Computed values

According to r2SCAN, ScAuGa (space group C2/m) has a smallest separation between any gold atom and another atom of 2.516 Å. At the TPSS level, Zr₃Co₂PdAl₃ (space group P6̄2m) (remark: doubtful: it includes the strain energy of another functional's geometry) shows an enthalpy of formation of -0.6 eV/atom. According to LDA, wurtzite CdTe (space group P63mc) (+1.6% biaxial strain in the (10-10) plane) has a calculated minimum vertical band gap of 0.519 eV. In experiments on CdTe (P63mc), the band gap is 1.47 eV (film, UV-Vis absorption). According to MACE-MPA-0 (machine-learned potential), CsTcF6 (space group R-3m) has an arithmetic mean of the Voigt and Reuss shear moduli of 9.77 GPa, an isotropic Young's modulus in the Voigt–Reuss–Hill (VRH) scheme of 24.26 GPa, a C11 of 29.06 GPa, a C12 of 11.81 GPa, a C13 of 5.50 GPa and a C33 of 36.99 GPa.